{"compound": "TiSrO3", "space_group": "R3m", "method": "HSE06", "bulk elastic modulus [GPa]": 147, "experiment": "TiSrO3 (Pm-3m): bulk modulus = 168.6 GPa (pulse-echo ultrasonics at ambient conditions)"}
{"compound": "Ti3Zr3Ge2Si", "space_group": "P31m", "system": "neutral V_Ti defect, 27-atom cell, from the pure elements", "method": "HSE06", "remark": "doubtful: it includes the strain energy of another functional's geometry", "formation energy E_f [eV]": 3.48}